Simulation summary

crystal & symmetry & case & expt. & theory & remark & result \\
\hline
KBr & Fm$\bar{3}$m & constrained to the RbBr lattice & KBr (Fm-3m): highest zone-centre phonon 115 cm⁻¹ (film, far-infrared transmission) & GGA-PBE & without LO-TO splitting & maximum zone-center phonon frequency (no LO-TO splitting) 68 cm^-1 \\
FeNiAsBr & P3m1 & - & - & DFT-LDA & doubtful: it includes the strain energy of another functional's geometry & formation energy per atom -0.05 eV/atom \\
SrZn$_{2}$Ge$_{2}$ & I4/mmm & biaxially strained by -2% in the (001) plane & - & SevenNet-0 (machine-learned potential) & - & volume 20.8 Å³ per atom \\
GaIn3N4 & Pm & +1% biaxial strain in the (001) plane & - & GGA-PBE & - & lattice constant a 5.714 Å; lattice parameter b 3.518 Å; unit-cell edge length c 6.018 Å; ρ 6.453 g/cm3; mean NN distance 2.083 Å; shortest N–X distance (X in the first shell) 1.984 Å \\
Mg$_{3}$CuO$_{4}$ & Pm$\bar{3}$m & biaxially strained by +1% in the (001) plane & - & r²SCAN & - & density of states N(E) averaged over approximately E$_{F}$ ± 0.2 eV 0.172 states/eV per atom; E(ε) − E(0) 1.670 meV/atom; mean biaxial stress (tension positive) 3.151 GPa \\
WS$_{2}$ & P6$_{3}$/mmc & constrained to the WSe$_{2}$ lattice & unstrained WS2 (P63/mmc): smallest direct gap 1.98 eV (300 K, A exciton transition energy, exciton binding not added) & WC & - & computed lowest direct bandgap 1.363 eV \\
ordered ScAsSe$_{0.5}$S$_{1.5}$Te & - & freestanding sheet, constrained to the Sc$_{2}$Sb$_{2}$SeS$_{3}$Te$_{2}$ lattice & - & HSE & - & computed lowest direct bandgap 1.833 eV \\
Hf$_{2}$SiN$_{4}$ & I$\bar{4}$2d & biaxially strained by +1.2% in the (001) plane & - & GGA-PBE & - & (001) out-of-plane strain -0.831 % \\
ScGaN2 & P4/mmm & on the lattice of ScAlN2 & - & r²SCAN & - & computed electronic band gap 0.16 eV \\
PbNbCSn & P3m1 & on the lattice of PbTiCSn & - & GGA-PBE & - & mean NN distance 2.294 Å; mean distance between the Nb site and its first-shell neighbors 2.000 Å \\
TaVSe5 & C2/m & - & - & PET-MAD-S 1.6 (machine-learned potential) & without LO-TO splitting & maximum zone-center phonon frequency (no LO-TO splitting) 375 cm^-1 \\
NiO & R$\bar{3}$m & - & a = 4.18 Å (NaCl type, rhombohedrally distorted), density 6.79 g/cm³ (trigonal, 296 K, X-ray density) & GGA-PBEsol & - & lattice constant a 2.923 Å; unit-cell edge length c 7.090 Å; ρ 7.095 g/cm3; mean NN distance 2.060 Å \\
CoPtNi & P3m1 & - & - & DFT-LDA & - & density of states N(E) averaged over approximately E$_{F}$ ± 0.2 eV 1.195 states/eV per atom; avg. Fermi velocity v$_{F}$ 3.223 10⁵ m/s; spin polarization P close to the Fermi level -68.52 %; maximum site-projected spin moment 1.773 μ_B \\
bcc Fe & - & under uniaxial strain of -2.4% in the [001] direction & unstrained Fe (Im-3m): volume 11.84 Å³/atom (diffraction) & EAM (force field) & - & volume 11.7 Å³ per atom \\
Nb2ReS6 & - & sheet & - & GGA-PBEsol & - & mean NN distance 2.407 Å; thickness d from the bottommost to the topmost atom 3.139 Å; lattice constant a 3.236 Å; lattice parameter b 16.75 Å; ⟨d$_{NN}$⟩ (Nb site, 6-fold coordination) 2.445 Å \\
PdAu4Cu3Sn4 & C2/m & -1.6% uniaxial strain along [010] & - & DFT-LDA & - & density of states N(E) averaged over approximately E$_{F}$ ± 0.4 eV 0.315 states/eV per atom; E(ε) − E(0) 1.974 meV/atom; σ (uniaxial, tension positive) -2.080 GPa \\
GaB5N5P & P3m1 & - & - & PET-OMat-S (machine-learned potential) & - & isotropic shear modulus μ (Hill approximation) 190.2 GPa; Young's modulus E in the Hill approximation 457.2 GPa; elastic stiffness coefficient c$_{11}$ 461.0 GPa; elastic stiffness coefficient c$_{12}$ 119.4 GPa; elastic stiffness coefficient c$_{13}$ 112.2 GPa; elastic stiffness coefficient c$_{33}$ 731.2 GPa \\
cubic SrF$_{2}$ & Fm$\bar{3}$m & biaxially strained by +0.5% in the (001) plane & - & PBE+D3(BJ) & doubtful & hole effective mass (harmonic mean over directions) 2.260 m0 \\
YScSi2O7 & C2 & +1% biaxial strain in the (001) plane & - & GGA-PBE & - & E(ε) − E(0) 1.517 meV/atom; mean biaxial stress (tension positive) 2.131 GPa \\
PtAgCuAl & Pmmm & at 3 GPa & - & GGA-PBEsol & - & lattice constant a 3.568 Å; lattice parameter b 3.845 Å; unit-cell edge length c 4.065 Å; ρ 11.72 g/cm3; mean NN distance 2.623 Å; shortest Cu–X distance (X in the first shell) 2.623 Å \\
IrRhAl$_{2}$ & P4/mmm & biaxially strained by -1% in the (001) plane & - & r²SCAN & - & density of states N(E) averaged over approximately E$_{F}$ ± 0.2 eV 0.298 states/eV per atom; avg. Fermi velocity v$_{F}$ 4.336 10⁵ m/s; E(ε) − E(0) 3.188 meV/atom; mean biaxial stress (tension positive) -3.612 GPa \\
Ga$_{2}$Se$_{3}$ & P6$_{1}$22 & - & - & RPBE & - & hole effective mass (harmonic mean over directions) 0.612 m0 \\
Ge3Si5 & Amm2 & -2.4% uniaxial strain along [010] & - & DFT-LDA & without LO-TO splitting & maximum zone-center phonon frequency (no LO-TO splitting) 483 cm^-1 \\
HfPtS$_{2}$Se$_{2}$ & P2/m & - & - & SevenNet-0 (machine-learned potential) & doubtful: it includes the strain energy of another functional's geometry & formation energy per atom -0.85 eV/atom \\